Calculated properties

Task: estimate the HSE06@PBE result for BaCa₂Sb₂ (P-3m1) (lattice parameters set to BaCa₂Bi₂ values).
Answer: calculated energy gap 1.7 eV

Q: What does hybrid DFT (HSE06) give for calcium sulphide (P6₃/mmc)?
A: The calculated energy gap is 3.9 eV.
Experimentally, CaS (Fm-3m) has a band gap of 4.5 eV.

Q: What does hybrid DFT (HSE06) give for Sb₂Se₂Te (R-3m) ((0001)-plane biaxial strain: +1%)?
A: The calculated energy gap is 0.4 eV.

Q: What does HSE06@PBE give for S₆Sn₂Zr (P-3m1)?
A: The calculated energy gap is 1.9 eV.

Q: What does hybrid DFT (HSE06) give for silicon dioxide (P6₅22) (+0.75% strain applied along the [0001] axis)?
A: The calculated energy gap is 7.3 eV.
When unstrained SiO2 (amorphous, fused silica) is measured, the band gap is 8.9 eV.

Task: estimate the DFT (PBEsol) result for Fe₆NbPb₆ (P6/mmm).
Answer: calculated energy gap 0.0 eV

Task: estimate the GW (G₀W₀@PBEsol) result for GeMg₂O₆Zr (R3).
Answer: calculated energy gap 5.8 eV

Q: What does hybrid DFT (HSE06) give for BiSbSe₃ (C2)?
A: The calculated energy gap is 1.3 eV.